1. L12 TiCo$_{3}$, at 16 GPa: SevenNet-0 (machine-learned potential) average volume per atom 11 A^3/atom [experiment: TiCo3 (Pm-3m) at ambient pressure: volume 11.80 Å³/atom (diffraction)]
2. Sn$_{4}$GeS$_{5}$Se$_{5}$ (P3m1, No. 156), biaxially strained by -3% in the (0001) plane: PBE+D3(BJ) average volume per atom 22 A^3/atom